Calculated properties

PBEsol run on RbHg2GaTe4 (I222), on the lattice of RbHg2InTe4 finished: Voigt–Reuss–Hill shear modulus = 7.41 GPa, modulus of elasticity (Hill average) = 18.48 GPa, Poisson's ratio (Hill) = 0.247, isotropic aggregate V_P = 1.919 km/s, S-wave velocity of the polycrystalline material = 1.112 km/s
SevenNet-0 (machine-learned potential) run on BaRhCoSnSi (Imm2) finished: Voigt–Reuss–Hill shear modulus = 17.44 GPa, modulus of elasticity (Hill average) = 47.54 GPa, Poisson's ratio (Hill) = 0.363, isotropic aggregate V_P = 3.473 km/s, S-wave velocity of the polycrystalline material = 1.612 km/s, Debye characteristic temperature from elastic data = 192.7 K
PET-OMat-S (machine-learned potential) run on CsKWBr6 (F-43m) finished: Voigt–Reuss–Hill shear modulus = 3.63 GPa, modulus of elasticity (Hill average) = 9.66 GPa, C11 = 12.84 GPa, C12 = 7.77 GPa, C44 = 4.62 GPa, Poisson's ratio (Hill) = 0.330
PET-OMat-S (machine-learned potential) run on ScRuCuSn (F-43m) finished: Voigt–Reuss–Hill shear modulus = 27.09 GPa, modulus of elasticity (Hill average) = 76.00 GPa, C11 = 139.0 GPa, C12 = 126.0 GPa, C44 = 62.44 GPa, Poisson's ratio (Hill) = 0.403
PET-MAD-S 1.6+D3(BJ) (machine-learned potential) run on C7H6N4Se3 (P-1) finished: Voigt–Reuss–Hill shear modulus = 4.52 GPa, modulus of elasticity (Hill average) = 11.50 GPa, Poisson's ratio (Hill) = 0.271
PET-OMat-S (machine-learned potential) run on CaIrP (Pmc21) finished: Voigt–Reuss–Hill shear modulus = 36.75 GPa, modulus of elasticity (Hill average) = 97.74 GPa, highest zone-center phonon frequency of the computed cell = 481.5 1/cm, Poisson's ratio (Hill) = 0.330, isotropic aggregate V_P = 4.424 km/s, S-wave velocity of the polycrystalline material = 2.230 km/s
MACE-MPA-0 (machine-learned potential) run on Sc3ZrRu4 (C2/m) finished: Voigt–Reuss–Hill shear modulus = 67.48 GPa, modulus of elasticity (Hill average) = 175.9 GPa, Poisson's ratio (Hill) = 0.304, isotropic aggregate V_P = 5.554 km/s, S-wave velocity of the polycrystalline material = 2.949 km/s, Debye characteristic temperature from elastic data = 382.6 K
PET-OMAD-S (machine-learned potential) run on MgPt4Zn3 (I4/mmm) finished: Voigt–Reuss–Hill shear modulus = 67.91 GPa, modulus of elasticity (Hill average) = 179.8 GPa, C11 = 248.0 GPa, C12 = 131.3 GPa, C13 = 140.5 GPa, C33 = 212.8 GPa
PET-OMat-S (machine-learned potential) run on KCu4Bi3 (P4/mmm) finished: Voigt–Reuss–Hill shear modulus = 12.47 GPa, modulus of elasticity (Hill average) = 33.90 GPa, C11 = 50.05 GPa, C12 = 44.02 GPa, C13 = 28.45 GPa, C33 = 61.17 GPa
PET-OMat-S (machine-learned potential) run on CrNi5 (Cmmm) finished: Voigt–Reuss–Hill shear modulus = 97.09 GPa, modulus of elasticity (Hill average) = 249.1 GPa, Poisson's ratio (Hill) = 0.283, isotropic aggregate V_P = 6.033 km/s, S-wave velocity of the polycrystalline material = 3.321 km/s, Debye characteristic temperature from elastic data = 497.6 K
PET-OMat-S (machine-learned potential) run on Ta8Ni3Pt (I4/m) finished: Voigt–Reuss–Hill shear modulus = 78.74 GPa, modulus of elasticity (Hill average) = 210.2 GPa, highest zone-center phonon frequency of the computed cell = 349.4 1/cm, ΔE vs. P422 order = 6.273 meV per atom, Poisson's ratio (Hill) = 0.335, isotropic aggregate V_P = 4.517 km/s
PET-OMAD-S (machine-learned potential) run on YCuSe2 (C2/m) finished: Voigt–Reuss–Hill shear modulus = 25.75 GPa, modulus of elasticity (Hill average) = 66.74 GPa, Poisson's ratio (Hill) = 0.296, isotropic aggregate V_P = 3.917 km/s, S-wave velocity of the polycrystalline material = 2.109 km/s, Debye characteristic temperature from elastic data = 249.2 K
PET-MAD-S 1.6 (machine-learned potential) run on Ta3Si5Ge (C2) finished: Voigt–Reuss–Hill shear modulus = 134.0 GPa, modulus of elasticity (Hill average) = 315.6 GPa, Poisson's ratio (Hill) = 0.178, isotropic aggregate V_P = 5.965 km/s, S-wave velocity of the polycrystalline material = 3.734 km/s, Debye characteristic temperature from elastic data = 502.0 K
MACE-MPA-0 (machine-learned potential) run on YHfZr6Cu4 (I4mm) finished: Voigt–Reuss–Hill shear modulus = 42.75 GPa, modulus of elasticity (Hill average) = 112.2 GPa, C11 = 148.2 GPa, C12 = 71.71 GPa, C13 = 83.48 GPa, C33 = 121.7 GPa
MACE-MPA-0 (machine-learned potential) run on HfTiFe4 (P-3m1) finished: Voigt–Reuss–Hill shear modulus = 62.63 GPa, modulus of elasticity (Hill average) = 165.6 GPa, C11 = 245.6 GPa, C12 = 116.8 GPa, C13 = 102.3 GPa, C33 = 264.0 GPa
MACE-MPA-0 (machine-learned potential) run on La4RhLi2In (R-3m) finished: Voigt–Reuss–Hill shear modulus = 6.17 GPa, modulus of elasticity (Hill average) = 17.44 GPa, C11 = 41.89 GPa, C12 = 39.95 GPa, C13 = 17.96 GPa, C33 = 65.50 GPa
SevenNet-l3i5+D3(BJ) (machine-learned potential) run on Cu2ZnGeS2Te2 (C2) finished: Voigt–Reuss–Hill shear modulus = 18.18 GPa, modulus of elasticity (Hill average) = 49.90 GPa, Poisson's ratio (Hill) = 0.373, isotropic aggregate V_P = 4.052 km/s, S-wave velocity of the polycrystalline material = 1.826 km/s, Debye characteristic temperature from elastic data = 218.0 K
CHGNet 0.3.0 (machine-learned potential) run on RuFeO3 (R3c) (remark: doubtful: it relaxed to a cell whose proportions differ from the given one's by over 8%) finished: Voigt–Reuss–Hill shear modulus = 27.59 GPa, modulus of elasticity (Hill average) = 77.98 GPa, C11 = 203.0 GPa, C12 = 143.2 GPa, C13 = 133.4 GPa, C33 = 152.0 GPa
rigid-ion Morse (force field) run on Al4Si3GeO14 (R-3m) finished: Voigt–Reuss–Hill shear modulus = 79.30 GPa, modulus of elasticity (Hill average) = 214.6 GPa, C11 = 405.6 GPa, C12 = 298.1 GPa, C13 = 168.8 GPa, C33 = 255.3 GPa
PET-MAD-S 1.6 (machine-learned potential) run on Ca3Au2Zn2Sb4 (P-3m1) finished: Voigt–Reuss–Hill shear modulus = 22.77 GPa, modulus of elasticity (Hill average) = 59.36 GPa, C11 = 106.4 GPa, C12 = 50.38 GPa, C13 = 24.97 GPa, C33 = 64.67 GPa
MACE-MPA-0+D3(BJ) (machine-learned potential) run on HgCd4Se2Te3 (R3m) finished: Voigt–Reuss–Hill shear modulus = 11.51 GPa, modulus of elasticity (Hill average) = 31.58 GPa, C11 = 61.05 GPa, C12 = 32.81 GPa, C13 = 28.45 GPa, C33 = 66.44 GPa
PBEsol run on HfSiO4 (Cmmm) finished: Voigt–Reuss–Hill shear modulus = 138.1 GPa, modulus of elasticity (Hill average) = 351.7 GPa, Poisson's ratio (Hill) = 0.274, isotropic aggregate V_P = 7.731 km/s, S-wave velocity of the polycrystalline material = 4.315 km/s [experiment: HfSiO4 (I41/amd): Young's modulus 297 GPa (powder, nanoindentation)]
CHGNet 0.3.0 (machine-learned potential) run on Y3GaO6 (R3) finished: Voigt–Reuss–Hill shear modulus = 42.80 GPa, modulus of elasticity (Hill average) = 116.1 GPa, C11 = 238.5 GPa, C12 = 132.3 GPa, C13 = 93.01 GPa, C33 = 151.8 GPa
rigid-ion Morse (force field) run on Zn6TiO8 (Fm-3m) finished: Voigt–Reuss–Hill shear modulus = 88.96 GPa, modulus of elasticity (Hill average) = 223.8 GPa, C11 = 242.4 GPa, C12 = 110.1 GPa, C44 = 108.5 GPa, Poisson's ratio (Hill) = 0.258